{"compound": "Au2FeZr5", "space_group": "No. 62", "method": "r²SCAN", "volume [Å³ per atom]": 20.2}
{"compound": "IrFe3Ba2As4", "space_group": "No. 3", "method": "r²SCAN", "volume [Å³ per atom]": 21.2}
{"compound": "AlCu3As2", "space_group": "No. 38", "method": "r²SCAN+rVV10", "volume [Å³ per atom]": 16.4}
{"compound": "MoPtAg2Te6", "space_group": "No. 162", "method": "r²SCAN+rVV10", "volume [Å³ per atom]": 26.7}
{"compound": "Th3SbAs3", "space_group": "No. 81", "method": "r²SCAN+rVV10", "volume [Å³ per atom]": 26.2}
{"compound": "V2SiO6", "space_group": "No. 136", "method": "HSE", "volume [Å³ per atom]": 9.0}
{"compound": "HfScY2La3BaO12", "space_group": "No. 4", "method": "r²SCAN", "volume [Å³ per atom]": 14.6}
{"compound": "Rh5As2", "space_group": "P63cm", "method": "r²SCAN+rVV10", "volume [Å³ per atom]": 14.1}
{"compound": "BaBi3Te3IF4", "space_group": "P3m1", "method": "r²SCAN+rVV10", "volume [Å³ per atom]": 25.6}
{"compound": "ReNaSiO6", "space_group": "No. 4", "method": "r²SCAN", "volume [Å³ per atom]": 17.4}
{"compound": "Ag4NiPa", "space_group": "No. 63", "method": "r²SCAN", "volume [Å³ per atom]": 17.6}
{"compound": "GaScSiO5", "space_group": "No. 14", "method": "r²SCAN", "volume [Å³ per atom]": 12.3}
{"compound": "Sn3MoAs6", "space_group": "No. 4", "method": "r²SCAN+rVV10", "volume [Å³ per atom]": 24.1}
{"compound": "Be4LiP3", "space_group": "No. 63", "method": "r²SCAN", "volume [Å³ per atom]": 13.3}
{"compound": "PbTcNa2", "space_group": "No. 160", "method": "r²SCAN", "volume [Å³ per atom]": 25.1}
{"compound": "PdCo9", "space_group": "No. 38", "method": "r²SCAN", "volume [Å³ per atom]": 11.2}
{"compound": "Sc2BiSe5", "space_group": "No. 12", "method": "r²SCAN+rVV10", "volume [Å³ per atom]": 25.5}
{"compound": "FeGeF7", "space_group": "P21/c", "method": "r²SCAN+U+rVV10", "volume [Å³ per atom]": 11.7}
{"compound": "MoZn2SiN4", "space_group": "No. 29", "method": "r²SCAN", "volume [Å³ per atom]": 10.9}
{"compound": "ZnHgF4", "space_group": "No. 36", "method": "r²SCAN", "volume [Å³ per atom]": 12.8}
{"compound": "GaSn2Sb", "space_group": "R-3m", "method": "r²SCAN+rVV10", "volume [Å³ per atom]": 25.4}
{"compound": "cobalt distannide", "space_group": "No. 140", "method": "r²SCAN", "volume [Å³ per atom]": 18.1, "observed": "volume 18.42 Å³/atom (diffraction)"}
{"compound": "Hg5Pd6Ni", "space_group": "No. 123", "method": "r²SCAN", "volume [Å³ per atom]": 16.8}
{"compound": "Mo2Cu3O10", "space_group": "No. 14", "method": "r²SCAN+U", "volume [Å³ per atom]": 13.8}